DFT results

TiOsSb [P31m] by MACE-MPA-0 (machine-learned potential) (remark: without LO-TO splitting) -> maximum zone-center phonon frequency (no LO-TO splitting) 241 1/cm
HfZr2Ni3 [Amm2] by PET-OMat-S (machine-learned potential) (remark: without LO-TO splitting) -> maximum zone-center phonon frequency (no LO-TO splitting) 227 1/cm
Au2BiGaO4 [P-3m1] by DFT-LDA (remark: without LO-TO splitting) -> maximum zone-center phonon frequency (no LO-TO splitting) 672 1/cm
beta-InSe [P6₃/mmc] by PBE+D3(BJ) (remark: without LO-TO splitting) -> maximum zone-center phonon frequency (no LO-TO splitting) 225 1/cm; vs observed: highest zone-centre phonon 227 cm⁻¹ (micro-Raman at room temperature)
chalcopyrite ZnGeAs₂ [I-42d], +0.5% uniaxial strain along [001] by DFT-LDA (remark: without LO-TO splitting) -> maximum zone-center phonon frequency (no LO-TO splitting) 278 1/cm; vs observed: unstrained ZnGeAs2 (I-42d): highest zone-centre phonon 276 cm⁻¹ (room-temperature micro-Raman)
PdNiSi₄ [R-3m] by GGA-PBE (remark: without LO-TO splitting) -> maximum zone-center phonon frequency (no LO-TO splitting) 335 1/cm
GeBi2Se2Te2 [I-4m2] by PET-OMat-S (machine-learned potential) (remark: without LO-TO splitting) -> maximum zone-center phonon frequency (no LO-TO splitting) 140 1/cm
PbSnO3 [P4mm] by GGA-PBEsol (remark: without LO-TO splitting) -> maximum zone-center phonon frequency (no LO-TO splitting) 646 1/cm
TiZrO₄ [Cmmm] by GGA-PBE (remark: without LO-TO splitting) -> maximum zone-center phonon frequency (no LO-TO splitting) 761 1/cm; vs observed: TiZrO4 (zirconium titanate, Zr/Ti disordered, Pbcn): highest zone-centre phonon 790 cm⁻¹ (powder, Raman spectroscopy)
Ge₃Si [P3m1], +3.6% shear strain between [1-100] and [0001] by PET-OMAD-S (machine-learned potential) (remark: without LO-TO splitting) -> maximum zone-center phonon frequency (no LO-TO splitting) 389 1/cm
LiMgAgSn [F-43m] by r²SCAN (remark: without LO-TO splitting) -> maximum zone-center phonon frequency (no LO-TO splitting) 304 1/cm
In₂S₂Te [I4/mmm] by PBE+D3(BJ) (remark: without LO-TO splitting) -> maximum zone-center phonon frequency (no LO-TO splitting) 278 1/cm
Ba₂SrSn₃O₉ [Cmmm] by GGA-PBE (remark: without LO-TO splitting) -> maximum zone-center phonon frequency (no LO-TO splitting) 716 1/cm
BaSrTi₂O₆ [P4/mmm], -1.2% biaxial strain in the (100) plane by GGA-PBEsol (remark: without LO-TO splitting) -> maximum zone-center phonon frequency (no LO-TO splitting) 756 1/cm
TaRu3N4 [P-3m1] by PET-OMat-S (machine-learned potential) (remark: without LO-TO splitting) -> maximum zone-center phonon frequency (no LO-TO splitting) 549 1/cm
TaNb₆P₇ [R-3m] by PET-MAD-S 1.6 (machine-learned potential) (remark: without LO-TO splitting) -> maximum zone-center phonon frequency (no LO-TO splitting) 426 1/cm
SrCa2F6 [I4/mmm] by PET-MAD-S 1.6 (machine-learned potential) (remark: without LO-TO splitting) -> maximum zone-center phonon frequency (no LO-TO splitting) 405 1/cm
LaLuCO [R3m], +3% uniaxial strain along [0001] by SevenNet-0 (machine-learned potential) (remark: without LO-TO splitting) -> maximum zone-center phonon frequency (no LO-TO splitting) 502 1/cm
SnSi5C3Ge3 [P3m1] by PET-MAD-S 1.6 (machine-learned potential) (remark: without LO-TO splitting) -> maximum zone-center phonon frequency (no LO-TO splitting) 799 1/cm
Ni₃GeSi₂ [Pm] by SevenNet-0 (machine-learned potential) (remark: without LO-TO splitting) -> maximum zone-center phonon frequency (no LO-TO splitting) 401 1/cm
MnCoNi₂ [R3m] by MACE-MPA-0 (machine-learned potential) (remark: without LO-TO splitting) -> maximum zone-center phonon frequency (no LO-TO splitting) 240 1/cm
rock-salt NaCl [Fm-3m], +2% uniaxial strain along [001], other dimensions held by DFT-LDA (remark: doubtful; without LO-TO splitting) -> maximum zone-center phonon frequency (no LO-TO splitting) 201 1/cm; vs observed: NaCl (Fm-3m): highest zone-centre phonon 164 cm⁻¹ (film, far-infrared transmission)
La₂YAlO₆ [P4/mmm] by GGA-PBE (remark: without LO-TO splitting) -> maximum zone-center phonon frequency (no LO-TO splitting) 809 1/cm
AgCd [Fd-3m] by GGA-PBEsol (remark: without LO-TO splitting) -> maximum zone-center phonon frequency (no LO-TO splitting) 141 1/cm
ZrCrN2 [P4/mmm] by PET-OMat-S (machine-learned potential) (remark: without LO-TO splitting) -> maximum zone-center phonon frequency (no LO-TO splitting) 528 1/cm
GeSi₇ [P-43m], -1% uniaxial strain along [111] by GGA-PBE (remark: without LO-TO splitting) -> maximum zone-center phonon frequency (no LO-TO splitting) 497 1/cm
zinc-blende CdTe by MS2 (remark: without LO-TO splitting) -> maximum zone-center phonon frequency (no LO-TO splitting) 138 1/cm; vs observed: highest zone-centre phonon 141 cm⁻¹ (Raman scattering)
Bi₂S₃, 2D sheet by GGA-PBE (remark: without LO-TO splitting) -> maximum zone-center phonon frequency (no LO-TO splitting) 255 1/cm
K2Au2GeSe4 [Fddd], on the lattice of K2Ag2GeSe4 by GGA-PBE (remark: without LO-TO splitting) -> maximum zone-center phonon frequency (no LO-TO splitting) 267 1/cm
InScO₃ [P6₃/mmc] by PET-MAD-S 1.6 (machine-learned potential) (remark: without LO-TO splitting) -> maximum zone-center phonon frequency (no LO-TO splitting) 685 1/cm
diamond cubic Si by WC (remark: without LO-TO splitting) -> maximum zone-center phonon frequency (no LO-TO splitting) 508 1/cm; vs observed: highest zone-centre phonon 520 cm⁻¹ (Raman scattering)
AgCuCl₂ [P3m1] by GFN1-xTB (tight binding) (remark: without LO-TO splitting) -> maximum zone-center phonon frequency (no LO-TO splitting) 261 1/cm